ordered NaTa0.5Nb0.5O3 [R-3] (uniaxial strain ε = -2% along [0001]) was studied in PBE, where its calculated smallest direct gap equals 2.336 eV. Within r2SCAN, ordered GaP0.5As0.5 [P-4m2] is found to have a calculated smallest direct gap of 1.591 eV. Measurements on GaP0.5As0.5 (alloy, F-43m) find a smallest direct gap of 2.04 eV (polycrystal, 1e+17 carriers per cm³, 300 K, electroreflectance). Mg6S4TeSe [P3] ((0001)-plane biaxial strain: -3.6%) was studied in PBE0@PBE, where its calculated smallest direct gap equals 4.177 eV. Within PBEsol, ordered In0.5Ga0.5AlSe3 [Pm] is found to have a calculated smallest direct gap of 0.759 eV. Within HSE06, WS3 [P-421m] (under an applied pressure of 2 GPa) is found to have a calculated smallest direct gap of 1.216 eV. Within GLLB-SC, high quartz (SiO2) ((11-20)-plane biaxial strain: -3.6%) is found to have a calculated smallest direct gap of 9.960 eV. Experimentally, unstrained SiO2 (P42/mnm) has an optical gap of 8.75 eV (single crystal, 290 K, optical absorption threshold). Within PBE0, HfSiO4 [C2] (lattice parameters set to GeSiO4 values) is found to have a calculated smallest direct gap of 7.259 eV. Within HSE06, BiAsSeTe2 [R3m] (on the lattice of BiSbSeTe2) is found to have a calculated smallest direct gap of 0.301 eV. GeSi2N4 [R3m] ((11-20)-plane biaxial strain: +3.6%) was studied in HSE06@PBE, where its calculated smallest direct gap equals 3.488 eV. SnPbS2 [Pmc21] was studied in HSE06@PBE, where its calculated smallest direct gap equals 1.453 eV. GeSi5 [I-4m2] (under an applied pressure of 1 GPa) was studied in PBEsol, where its calculated smallest direct gap equals 0.470 eV. ZrCaO3 [P3m1] was studied in GW (G₀W₀@PBE), where its calculated smallest direct gap equals 5.399 eV.